Formula, Space group, System, Theory, Remark, Result, expt.
GaAlO3, Cm, -, PBE0@PBE, -, theoretical band gap 5.52 eV, "GaAlO3 (alloy, R-3c): band gap = 6.45 eV (film, XPS energy-loss onset)"
WMo2S4Se2, P3m1, "uniaxial [1-100] strain of +2.25%, laterally clamped", rev-vdW-DF2, -, "hole mass (harmonic mean over directions) 0.881 m_e; energy relative to the unstrained cell 5.747 meV/atom; uniaxial stress, positive in tension 4.470 GPa", -
PtSSe, C2/m, (010)-plane biaxial strain: +3%, optB88-vdW, -, volume 21.6 Å³ per atom, -
ordered In0.5Al0.5Sb, P-4m2, -, DFT-PBEsol, -, elastic Debye temperature 231.4 K, -
SrSnO3, Imma, at 2.5 GPa, HSE06@PBE, -, theoretical band gap 3.55 eV, "SrSnO3 (Pnma): optical gap = 3.88 eV (298 K, direct allowed transition, undoped, UV-visible absorption)"
bromargyrite (silver monobromide), -, -, DFT (r2SCAN), -, shear modulus (Hill average) 10.06 GPa; Young's modulus (Hill average) 28.11 GPa; elastic constant C11 66.61 GPa; elastic constant C12 35.48 GPa; elastic constant C44 7.45 GPa, "shear modulus = 8.78 GPa (rock salt, single crystal, 300 K, Hill average of measured single-crystal constants, ultrasonic pulse), Young's modulus = 25.3 GPa, C11 = 56.3 GPa (rock-salt, single crystal, 300 K), C12 = 33 GPa (single crystal, 293 K, ultrasonic), C44 = 7.2 GPa (bromyrite, single crystal, 299 K)"
elemental gallium, Cmce, (100)-plane biaxial strain: +3.6%, SevenNet-l3i5 (machine-learned potential), -, lowest optical phonon at the zone centre (negative if imaginary) 44.39 cm⁻¹, -
Cd5SnO6, -, sheet, HSE06@PBE, doubtful, ionization potential 5.04 eV, -
Cr3GaO, Pm-3m, at the lattice parameters of Cr3GaN, PW91, -, net magnetic moment 0.00 μB per atom, -
SnGe2Se3, P-3m1, (0001)-plane biaxial strain: +2%, DFT-PBEsol, -, "energy relative to the unstrained cell 5.596 meV/atom; mean in-plane stress, positive in tension 1.905 GPa", -
Sb2TiAlO6, Pmm2, -, DFT-PBE, -, density of states within about 0.2 eV of the Fermi level 0.239 states/eV per atom; spin polarisation near the Fermi level 51.55 %; largest spin moment on one atom 0.474 μB, -
wurtzite InN, P63mc, -, DFT (LDA), -, volume 15.3 Å³ per atom, volume = 15.39 Å³/atom (diffraction)
CaSeO4, P6222, -, DFT (LDA), -, formation energy -1.76 eV per atom, "CaSeO4 (phase not stated): formation enthalpy = -1112.1 kJ/mol (powder, 298 K, solution calorimetry)"
ordered TiS0.5Se1.5, -, "atomically thin sheet, uniaxially strained in-plane by +1.5%, normal to a shortest lattice vector", DFT (LDA), doubtful, density of states within about 0.2 eV of the Fermi level 0.238 states/eV per atom, -
SiGe, R-3m, "-1.5% biaxial strain in the (11-20) plane, other dimensions held", Tersoff (force field), -, lowest optical phonon at the zone centre (negative if imaginary) 123.4 cm⁻¹, -
Li16Ta2P8O, R-3, -, DFT-PBEsol, -, density 2.888 g/cm³; mean distance to the nearest neighbour 2.334 Å; lattice constant a 7.012 Å; lattice constant c 29.85 Å; mean distance from the P site to its 8 nearest neighbours 2.528 Å, -
Ti5Te4, I4/m, -, DFT (r2SCAN), -, formation energy -0.77 eV per atom, -
In4PAs2Sb, P3m1, -, optB88-vdW, -, formation energy -0.17 eV per atom, -
GeSc2SeTe3, -, atomically thin sheet, DFT-PBEsol, -, mean distance to the nearest neighbour 2.780 Å; height between the outermost atoms 10.40 Å; lattice constant a 3.939 Å; mean distance from the Sc site to its 6 nearest neighbours 2.813 Å, -
W7Mo, P-4m2, -, optB88-vdW, -, theoretical band gap 0.00 eV, -
alpha-Sn2P2O7, P21/c, "+3% biaxial strain in the (001) plane, other dimensions held", PBE0@PBE, -, theoretical band gap 5.18 eV, -
Sc2LuAlO6, P-6m2, at a pressure of 1.5 GPa, LAK, -, volume 12.2 Å³ per atom, -
TaNbMoSi6, P2, uniaxial [001] strain of +2%, DFT-PBEsol, -, volume 14.2 Å³ per atom, -
Al4PAs2Sb, Pm, uniaxial [001] strain of +0.8%, DFT-PBEsol, -, theoretical smallest direct gap 0.680 eV, -